With HSE06, we obtain for intermetallic TiTaCd2 in #123 (remark: doubtful: the cell isn't fully relaxed) a near-Fermi-level density of states (DOS, window half-width ≈ 0.2 eV) of 0.458 states/eV per atom, a spin polarization P close to the Fermi level of 14.53 % and a maximum spin magnetic moment on a single atom of 1.111 μ_B.
With HSE06, we obtain for Si5GeP8 in R-3m a volume per atom of 17 Å³/atom.
Calculations on scandium zirconium phosphide (ScZrP2) in #166 with GGA-PBEsol yield a lowest ω_opt(Γ) (< 0 if imaginary) of 181.1 cm⁻¹.
With r²SCAN, we obtain for RhAl3 in Pm-3n a bulk resistivity at room temperature of 21 micro-ohm cm.
Calculations on Au2HgSnTeSe3 in #8 with PET-OMat-S (machine-learned potential) yield a volume per atom of 30 Å³/atom.
With GGA-PBEsol, we obtain for Hg3STeSe in #4 a volume per atom of 29 Å³/atom.
Calculations on Ga2Al2N3P in #156 with r²SCAN yield a mass per unit volume of 4.331 g/cm³, an avg. NN distance rNN of 1.963 Å, an a-axis lattice constant of 3.297 Å, a c lattice constant of 10.85 Å and an average distance from the Ga site to its first coordination shell of 2.078 Å.
With r²SCANh, we obtain for potassium lanthanum oxide (KLaO2) in #194 a computed minimum direct band gap of 5.087 eV.
Calculations on D022 VPt3 with r²SCAN+D3(BJ) yield a total magnetic moment per atom of 0.3 μ_B/atom. Measurements on it find a saturation moment per atom of 0.025 μB (4.2 K, high-field magnetization to 150 kOe).
Calculations on intermetallic YCuIn3 in #107 with PET-MAD-S 1.6 (machine-learned potential) (remark: without LO-TO splitting) yield a top zone-centre optical mode of 248 cm⁻¹.
With HSE06+BSE, we obtain for MgY2SiO6 in R-3 a lowest direct exciton binding energy of 0.645 eV, an E_opt (first bright exciton) of 6.394 eV and an index of refraction at 589 nm (excitons included) of 1.987.
With PBEsol+D3(BJ), we obtain for Au2ZnSiS4 in I-4 an electron band mass of 0.13 m₀.
Calculations on intermetallic Fe2Co in #139 (at a pressure of 16 GPa) with HISS yield a volume per atom of 11 Å³/atom.
With N12-SX, we obtain for intermetallic ScRhPt2 in #123 a computed band gap Eg of 0.0 eV.
Calculations on rubidium mercury gallium fluoride (RbHgGaF6) in #149 with SevenNet-0 (machine-learned potential) yield a lowest ω_opt(Γ) (< 0 if imaginary) of 41.00 cm⁻¹.
With HSE06+D3, we obtain for YFI2 in #194 (biaxially strained by +3% in the (11-20) plane, cell otherwise fixed) a computed band gap Eg of 3.7 eV.
With PET-OMat-S (machine-learned potential), we obtain for intermetallic Pd3Au in #139 (-2.25% isotropic strain within the (100) plane) a strain energy Es of 5.037 meV per atom and a mean in-plane stress (negative in compression) of -2.350 GPa.
Calculations on TbSF in #129 with WC yield a total magnetic moment per atom of 2.0 μ_B/atom.
Calculations on delafossite CuGaO2 with HSE06 yield a computed band gap Eg of 2.4 eV. As measured, it has a band gap of 2.55 eV (powder, optical absorption).
Calculations on tungsten titanium ruthenium carbide (WTiRu2C4) in #25 with LDA yield a near-Fermi-level density of states (DOS, window half-width ≈ 0.2 eV) of 0.283 states/eV per atom.
With HISS, we obtain for silver copper bromide (AgCuBr6) in #148 (remark: doubtful: a missing or small moment may come from starting with too little spin, or none) a computed band gap Eg of 0.0 eV.
With GGA-PBEsol, we obtain for Ba2Sc2Ag2Te5Se in #38 a hole effective mass (harmonic mean over directions) of 0.269 m₀, a GH of 24.43 GPa, a modulus of elasticity (Hill average) of 62.04 GPa, a highest Gamma-point phonon wavenumber of the calculated cell of 207.5 cm⁻¹, a formation energy referenced to the Cmcm phases of BaScAgSe3 and BaScAgTe3 of -0.961 meV per atom and a Voigt-Reuss-Hill Poisson ratio ν_VRH of 0.270.
Calculations on HfGeO4 in #65 (biaxially strained by +3% in the (001) plane, cell otherwise fixed) with MACE-MPA-0 (machine-learned potential) yield a lowest ω_opt(Γ) (< 0 if imaginary) of 131.8 cm⁻¹.
With r²SCAN, we obtain for Cs2RbAsF6 in #225 (uniaxial [110] strain of +1.6%, laterally clamped) a lowest ω_opt(Γ) (< 0 if imaginary) of -79.85 cm⁻¹.